SnHfTe4 (#164) / PBE+D3(BJ) / theoretical density 7.409 g/cm^3 / average nearest-neighbor distance 2.913 Å / a-axis lattice constant 3.998 Å / unit cell dimension c 13.08 Å / ⟨d⟩ from the Te site to its 3 NNs 2.913 Å
Sn2ZrTiO6 (Pmm2) / hybrid DFT (HSE06) / calculated direct band gap 3.141 eV
In6S2Se3Te4 (#8), using the Sb6S2Se3Te4 cell parameters / PBE+D3(BJ) (remark: doubtful: the gap is so narrow that the bands may be crossed or inverted) / calculated band-gap energy 0.06 eV
Mn2PBr (#160) / rev-vdW-DF2 / V/N 19.4 Å3/atom
tetragonal yttrium oxide chloride (#129), applied [001]–[100] shear of +1.12% / GW (G0W0@PBE) / calculated band-gap energy 6.83 eV
MgBrI (#156), -0.8% uniaxial deformation along [11-20] / PET-MAD-S 1.6+D3(BJ) (machine-learned potential) / lowest zone-centre optic mode frequency (negative when imaginary) 80.64 cm-1
zinc-blende SiGe (F-43m), -1% biaxial strain in the (001) plane / Tersoff (force field) (remark: without LO-TO splitting) / ω_max(Γ) 456 cm-1; vs lab value: Si0.5Ge0.5 (diamond-type random alloy, Fd-3m): highest zone-centre phonon = 490 cm⁻¹ (film, 300 K, Raman scattering)
HfMnGe (P-62m) / vdW-DF-cx / net magnetic moment μ 0.65 μ_B/atom
rutile tin(IV) oxide, +0.75% uniaxial deformation along [100] / PW91 / strain energy 0.220 meV/atom / uniaxial stress (tension positive) 0.834 GPa
Pd3IrEu2Si4 (#21) / PBE+U / ΔHf -0.78 eV/atom
gallium mononitride / GFN1-xTB (tight binding) / Voigt–Reuss–Hill shear modulus 52.91 GPa / aggregate Young's modulus Y (VRH) 134.4 GPa / stiffness matrix element C11 175.7 GPa / stiffness matrix element C12 64.47 GPa / stiffness matrix element C13 49.38 GPa / stiffness matrix element C33 201.1 GPa; vs lab value: shear modulus = 123 GPa (isotropic average of measured elastic constants), Young's modulus = 294 GPa, C11 = 374 GPa (wurtzite), C12 = 145 GPa (single crystal, 300 K), C13 = 106 GPa (wurtzite), C33 = 398 GPa (wurtzite, single crystal, bulk)
Ni3Mn (#123) / DFT-PBEsol / net magnetic moment μ 0.00 μ_B/atom; vs lab value: Ni3Mn (Cu3Au type, Pm-3m): saturation moment per atom = 1.1 μB (0 K, ordered state)
aluminium diboride (#191), using the MgB2 cell parameters / DFT (r2SCAN) / density of states N(E) averaged over approximately EF ± 0.2 eV 0.135 states/eV per atom
SnSi2 (#225) / DFT-PBE (remark: doubtful: it includes the strain energy of another functional's geometry) / ΔHf 0.76 eV/atom
Ge2Bi2Te5 (#8), biaxially strained by +3% in the (010) plane / optB88-vdW / strain energy 10.21 meV/atom / mean in-plane normal stress in the tension-positive convention 1.423 GPa
SnTiSi2O8 (#143), ordered P3 structure with 50% unlike-atom pairs / rigid-ion Morse (force field) / relative energy vs. the P3 ordering with 25% heteroatomic pairs -11.73 meV/atom
ReVS2Se2, two-dimensional crystal, using the MoReS2Se2 cell parameters / DFT (LDA) / calculated band-gap energy 1.07 eV
Cu2AgCo (#123), at 2.5 gigapascals / DFT-PBE / density of states N(E) averaged over approximately EF ± 0.2 eV 0.797 states/eV per atom / spin polarisation near the Fermi level -67.27 % / highest spin magnetic moment among all atomic sites 1.622 μ_B
Mg3S2Se (#119) / DFT-PBEsol / theoretical density 2.525 g/cm^3 / average nearest-neighbor distance 2.472 Å / a-axis lattice constant 4.066 Å / unit cell dimension c 17.19 Å / ⟨d⟩ from the Mg site to its 4 NNs 2.488 Å
NbMoSe4 (#187), (0001) in-plane biaxial strain of +1.6%, no out-of-plane cell relaxation / PBE+D3(BJ) / average nearest-neighbor distance 2.573 Å / shortest center-to-vertex distance in the Se coordination polyhedron 2.554 Å / longest Se–neighbour distance in the first coordination sphere 2.591 Å
MgBe2Zn3Se6 (P31m) / PET-OMat-S+D3(BJ) (machine-learned potential) / K0 65 GPa
CaIr2 (Fd-3m), on the lattice of SrIr2 / PET-OMAD-S (machine-learned potential) (remark: without LO-TO splitting) / ω_max(Γ) 211 cm-1
L10 NiFe (P4/mmm), +0.5% biaxial strain in the (001) plane / EAM (force field) (remark: without LO-TO splitting) / ω_max(Γ) 515 cm-1
Ca3Zn6As3BiP2 (P31m), +1.6% uniaxial strain along [11-20] / PET-OMAD-S+D3(BJ) (machine-learned potential) / strain energy 1.695 meV/atom / uniaxial stress (tension positive) 1.723 GPa